DFT results

[MS2] chalcopyrite ZnGeAs₂ (I4̄2d): longitudinal sound velocity = 4.90 km/s, shear sound velocity = 2.86 km/s, TD = 334 K; vs observed: transverse speed of sound 2.73 km/s, Debye temperature 263 K (from elastic constants)
[optB86b-vdW] rock-salt NaBr (Fm3̄m): longitudinal sound velocity = 3.50 km/s, shear sound velocity = 2.02 km/s, TD = 222 K; vs observed: longitudinal speed of sound 3.33 km/s (NaCl structure, polycrystal, derived from elastic constants and density, VRH average), transverse speed of sound 1.885 km/s (298 K), Debye temperature 225 K (rocksalt, calorimetric, low-temperature limit)
[r2SCAN+D3] alpha-V₂C: longitudinal sound velocity = 8.62 km/s, shear sound velocity = 4.67 km/s, TD = 705 K; vs observed: V2C (phase not stated): Debye temperature 490 K (calorimetric, low-temperature specific heat)
[r2SCAN+rVV10] Cs₂CuCl₄ (Pnma): longitudinal sound velocity = 2.66 km/s, shear sound velocity = 1.33 km/s, TD = 138 K
[RPBE] kagome Fe₃Sn₂: longitudinal sound velocity = 4.53 km/s, shear sound velocity = 2.59 km/s, TD = 334 K
[r2SCAN+rVV10] pyrochlore Nd₂Zr₂O₇: longitudinal sound velocity = 6.95 km/s, shear sound velocity = 3.87 km/s, TD = 535 K; vs observed: Debye temperature 514 K (pyrochlore, powder, calorimetric, heat capacity)
[r2SCAN+D3] Hf₂InC MAX phase (P6₃/mmc): longitudinal sound velocity = 4.94 km/s, shear sound velocity = 3.00 km/s, TD = 381 K; vs observed: Debye temperature 330 K (211 MAX phase, calorimetric)
[revPBE+D3] spinel LiTi₂O₄ (Fd3̄m): longitudinal sound velocity = 7.72 km/s, shear sound velocity = 4.17 km/s, TD = 631 K; vs observed: Debye temperature 657 K (normal spinel, ceramic, calorimetric, specific heat)
[vdW-DF-cx] rock-salt NiO: longitudinal sound velocity = 6.74 km/s, shear sound velocity = 3.33 km/s, TD = 529 K; vs observed: longitudinal speed of sound 6.58 km/s (298 K), transverse speed of sound 3.65 km/s (298 K), Debye temperature 578 K (NaCl type, from elastic constants)
[PBE+U] NiTa₂O₆ (P4₂/mnm): longitudinal sound velocity = 6.06 km/s, shear sound velocity = 3.25 km/s, TD = 465 K
[PBE+U] Ba2BiFeS5 (Pnma): longitudinal sound velocity = 3.35 km/s, shear sound velocity = 1.91 km/s, TD = 207 K
[revPBE+D3] fluorite-type AuIn₂: longitudinal sound velocity = 3.02 km/s, shear sound velocity = 1.42 km/s, TD = 166 K; vs observed: Debye temperature 187 K (CaF2 type, calorimetric, from 1.4-4.2 K heat capacity, low-temperature calorimetry)